Computed values

| Formula | Symmetry | System | Method | Result | expt. |
|---|---|---|---|---|---|
| niobium tetrafluoride (NbF4) | No. 139 | - | r2SCAN+rVV10 | ρ_calc 4.350 g/cc; mean nearest-neighbour distance 1.939 Å; cell length a 4.068 Å; unit-cell parameter c 7.794 Å; Nb-site bond length averaged over the 6 nearest neighbours 1.981 Å | density = 4.01 g/cm³ (tetragonal, 298 K), a = 4.081, c = 8.162 Å (powder X-ray diffraction) |
| ordered In0.25Ga0.75Se0.875S0.125 | No. 156 | (0001)-plane biaxial strain: +0.5% | r2SCAN+D4 | theoretical direct band gap 1.068 eV | - |
| AlCu4Sc | No. 216 | - | HSE | E_f -0.30 eV/atom | - |
| NiV | No. 123 | - | HSE | theoretical E_gap 0.00 eV | - |